formula; symmetry; system; theory; remark; result; experimental value
α-B₆O; -; +0.8% uniaxial strain along [1-100]; DFT (PBEsol); -; CBM effective mass 0.34 m_e; -
ordered W₀.₈₇₅Mo₀.₁₂₅; P4̄m2; +2% uniaxial strain along [110], other dimensions held; TPSS; doubtful; density of states within about 0.2 eV of the Fermi energy 0.390 states/eV per atom; -
GeTiO4; P312; on the lattice of GeSiO4; LAK; -; calculated energy band gap 4.85 eV; -
LaInO3; P3m1; -; DFT-LDA; doubtful; harmonic mean of the directional hole effective masses 1.691 m_e; -
CsGeI2Br; P4/mmm; -; SCAN; -; CBM effective mass 0.09 m_e; -
ordered Mg₀.₅Hg₀.₅S; R3m; -; GLLB-SC; -; CBM effective mass 0.16 m_e; -
Sn2CSi; R3m; -; DFT (PBE); -; ΔEf 0.56 eV/atom; -
rutile MgF₂; -; -; DFT (PBE); without LO-TO splitting; ω_max(Γ) 493 1/cm; highest zone-centre phonon 511.2 cm⁻¹ (rutile, single crystal, 300 K, Raman spectroscopy)
KAsO2; R-3m; -; r2SCAN meta-GGA; -; harmonic mean of the directional hole effective masses 1.891 m_e; -
SnBr4; P21/c; +2.25% shear strain between [010] and [001]; HSE06@PBE; -; calculated energy band gap 3.68 eV; -
Zn₂Al₂O₅; P6₃/mmc; -1% biaxial strain in the (10-10) plane; DFT (PBEsol); -; "harmonic mean of the directional hole effective masses 1.144 m_e; strain-induced change in total energy 1.869 meV atom⁻¹; average in-plane stress (tensile positive) -2.732 GPa"; -
AgP₂BiSe₆; -; nanosheet; revPBE+D3(BJ); doubtful; harmonic mean of the directional hole effective masses 1.131 m_e; -
LaLi₂In; Fm3̄m; -; r2SCAN meta-GGA; -; average volume per atom 22.6 A^3/atom; -
NiAgCu₂; P4/mmm; -; DFT (PBE); -; average volume per atom 13.1 A^3/atom; -
NaBaZrBiO₆; P4/nmm; -0.5% uniaxial strain along [110]; r2SCAN meta-GGA; -; average volume per atom 14.5 A^3/atom; -
PbTiO3; R3m; -; GLLB-SC; -; calculated energy band gap 3.60 eV; -
Ga6TeS2Se3; P321; -2.4% biaxial strain in the (0001) plane; PBE+D3(BJ); -; calculated energy band gap 1.33 eV; -
ScAlN2; C2/m; +4.5% shear strain between [010] and [100]; HSEsol; -; calculated energy band gap 1.81 eV; -
Co₃ZnSi₅; P3m1; +2.4% biaxial strain in the (0001) plane; DFT (PBE); -; average volume per atom 13.5 A^3/atom; -
BiSbTe3; -; sheet, +1% biaxial strain in its plane; HSE06@PBE; -; calculated smallest valence-to-conduction band gap at the same k-point 1.436 eV; -
MnFeNi; P3m1; -2.25% uniaxial strain along [0001]; DFT (PBEsol); -; average volume per atom 10.0 A^3/atom; -
Au₃TaS₂Te₂; Cmm2; -0.8% biaxial strain in the (010) plane; r2SCAN meta-GGA; -; average volume per atom 28.1 A^3/atom; -
SrAl₂TiO₆; R32; -; r2SCAN meta-GGA; -; average volume per atom 10.1 A^3/atom; -
ordered Cd₀.₅Zn₀.₅Se; P3m1; -; DFT (PBEsol); -; average volume per atom 25.3 A^3/atom; -